Calculated properties

compound	symmetry	system	functional	remark	result	experiment
Sn6GePb5	P3m1, trigonal	-	PET-OMat-S (machine-learned potential)	-	atomic volume 38.4 Å³ per atom	-
orthorhombic BaSi2	-	under biaxial strain of +3.6% in the (100) plane	r²SCANh	-	computed minimum direct band gap 1.477 eV	BaSi2 (Pnma): smallest direct gap 1.39 eV (film, 500 nm, 295 K, direct absorption edge from photocurrent spectrum)
huanzalaite (WMgO4)	-	under biaxial strain of +0.5% in the (001) plane	LDA	doubtful	hole effective mass mh* harmonically averaged over directions 3.747 m_0	-
Bi4MgPd3Sr2	P-4m2, tetragonal	-	LDA (VWN)	doubtful	near-Fermi-level density of states (DOS, window half-width ≈ 0.2 eV) 0.348 states/eV per atom	-
ZnPbSSe	R3m, rhombohedral	-	GGA-PBEsol	-	atomic volume 26.9 Å³ per atom	-
CuAgCr2	P4/mmm, tetragonal	-	HSE12	doubtful: it relaxed to a cell whose proportions differ from the given one's by over 8%	atomic volume 15.8 Å³ per atom	-
Cu3N	Pm-3m	-	GGA-PBEsol	-	atomic volume 13.5 Å³ per atom	volume 13.87 Å³/atom (diffraction)
IrBO3	R-3c, rhombohedral	-	PET-OMat-S (machine-learned potential)	without LO-TO splitting	highest optical phonon frequency at Γ 1295 1/cm	-
ZnHg2La	Fm-3m, cubic	-	GGA-PBEsol	without LO-TO splitting	highest optical phonon frequency at Γ 126 1/cm	-
VLiSe2	R3m, rhombohedral	-	HSE06	doubtful	hole effective mass mh* harmonically averaged over directions 1.200 m_0	-
NbAg3SeTe3	Ima2, orthorhombic	Cm ordered phase, 42% dissimilar pairs	HSE06	-	atomic volume 33.2 Å³ per atom	-
YCa2Se3	P-3m1, trigonal	-	MACE-MPA-0 (machine-learned potential)	-	compression modulus 56 GPa	-
Ta2S5	C2/c, monoclinic	-	TPSS	doubtful: it includes the strain energy of another functional's geometry	formation energy -0.72 eV per atom	-
LiMn3C	Pm-3m	-	GGA-PBEsol	-	atomic volume 10.9 Å³ per atom	-
Li2GeO3	Cmc21	-	r²SCAN	-	theoretical density 3.537 g/cm^3; average distance from each atom to its closest neighbor 1.803 Å; lattice constant a 9.586 Å; lattice constant b 5.442 Å; unit cell dimension c 4.842 Å; ⟨dNN⟩ (Ge site, 4-fold coordination) 1.771 Å	density 3.5 g/cm³ (single crystal, 293 K, ultrasonic velocity), a = 9.634, b = 5.481, c = 4.843 Å (diffraction, on the paper's own axes)
CoCu3Al6	P3m1	-	r²SCAN	-	formation energy -0.32 eV per atom	-